Computed values

MACE-MPA-0+D3(BJ) (machine-learned potential) gives Na3Ba3As2Bi [P-62m] a cell volume per atom of 31.1 Å^3/atom.
PBEsol predicts that PdCuZn4 [C2/m] has a cell volume per atom of 13.3 Å^3/atom.
r2SCAN gives MgB4 [Pnma] (+3.6% biaxial strain in the (001) plane) a cell volume per atom of 9.3 Å^3/atom. Experimentally, unstrained MgB4 (Pnma) has a volume of 9.04 Å³/atom (diffraction).
PBEsol gives PtCo3 [I4/mmm] a cell volume per atom of 11.7 Å^3/atom.
MACE-MPA-0 (machine-learned potential) gives NbScSr2O6 [I4/m] a cell volume per atom of 13.6 Å^3/atom.
rev-vdW-DF2 gives HCl [I4mm] (under an applied pressure of 1.5 GPa) a cell volume per atom of 16.6 Å^3/atom. In experiments on HCl (Cmc21) at ambient pressure, the volume is 19.77 Å³/atom (diffraction).
PBEsol gives Na2CsPSe4 [I-42m] a cell volume per atom of 30.4 Å^3/atom.
MACE-MPA-0 (machine-learned potential) gives TiZrThO6 [Cm] (-0.8% uniaxial strain parallel to [100]) a cell volume per atom of 14.2 Å^3/atom.
SevenNet-l3i5 (machine-learned potential) gives Cu4Lu3YC4 [Pmm2] a cell volume per atom of 15.5 Å^3/atom.
r2SCAN gives CuAgF3 [Pm-3m] (remark: doubtful) a cell volume per atom of 12.3 Å^3/atom.
r2SCAN gives ordered Sc2S0.5Se2.5 [C2/m] (+0.8% uniaxial strain parallel to [100]) a cell volume per atom of 24.0 Å^3/atom.
PET-OMat-S (machine-learned potential) predicts that chalcopyrite CdGeAs2 [I-42d] (-1.5% biaxial strain in the (110) plane) has a cell volume per atom of 25.9 Å^3/atom.
PET-OMAD-S (machine-learned potential) predicts that C15 W2Hf [Fd-3m] has a cell volume per atom of 17.9 Å^3/atom. In the lab, it shows a volume of 18.23 Å³/atom (diffraction).
PBEsol gives Cu3InSnBi [R3] a cell volume per atom of 19.3 Å^3/atom.
HSE06 gives Cd2PbK2Te4 [C2/m] (-2% uniaxial strain parallel to [100]) a cell volume per atom of 35.7 Å^3/atom.
HSE06+D3(BJ) gives C4H5NO4Te [P-1] (remark: doubtful: it relaxed to a cell whose proportions differ from the given one's by over 8%) a cell volume per atom of 11.1 Å^3/atom.
PET-OMAD-S (machine-learned potential) gives Mo8Cu [I4/mmm] (+1% uniaxial strain parallel to [110]) a cell volume per atom of 15.0 Å^3/atom.
r2SCAN+rVV10 predicts that C13H6Cl2N3O2 [P21/c] (-4.5% biaxial strain in the (001) plane) has a cell volume per atom of 11.0 Å^3/atom. Experimentally, unstrained C13H6Cl2N3O2 (P21/c) has a volume of 12.42 Å³/atom (293 K, diffraction).
PBEsol gives Ca4Zn2As2BiSb [Cm] a cell volume per atom of 25.6 Å^3/atom.
PBEsol gives IrKS2 [P-3m1] a cell volume per atom of 19.9 Å^3/atom.
rev-vdW-DF2 gives Si2BiO3 [Cmcm] a cell volume per atom of 18.9 Å^3/atom.
MACE-MPA-0 (machine-learned potential) predicts that Pt4Cu3Co [P4/mmm] has a cell volume per atom of 13.8 Å^3/atom.
r2SCAN predicts that AlGa3N2As2 [Pm] has a cell volume per atom of 16.4 Å^3/atom.
r2SCAN predicts that chalcopyrite AgGaS2 [I-42d] has a cell volume per atom of 21.5 Å^3/atom. As measured, it has a volume of 21.30 Å³/atom (diffraction).
PET-OMat-S (machine-learned potential) predicts that PdNa2S2 [Cmc2_1] has a cell volume per atom of 20.5 Å^3/atom.
PBEsol predicts that Cu7Hg3 [C2/m] (-1.5% uniaxial strain parallel to [001]) has a cell volume per atom of 14.0 Å^3/atom.
r2SCAN predicts that AuBi [P63/mmc] has a cell volume per atom of 25.6 Å^3/atom.
r2SCAN predicts that ZnMgCs2P2 [P-4m2] has a cell volume per atom of 28.0 Å^3/atom.
MS0 predicts that CdTl2ZnF6 [P4/mmm] (under an applied pressure of 3 GPa) has a cell volume per atom of 15.4 Å^3/atom.
HSE06 gives GaAlTa6P [P-6] a cell volume per atom of 16.6 Å^3/atom.
rVV10 gives C7BrF4N [Pna2_1] (under an applied pressure of 4 GPa) a cell volume per atom of 11.7 Å^3/atom. In the lab, C7BrF4N (Pna21) at ambient pressure shows a volume of 14.34 Å³/atom (180 K, diffraction).
PBEsol predicts that B5AlN4P2 [R3] (+1% biaxial strain in the (0001) plane) has a cell volume per atom of 8.6 Å^3/atom.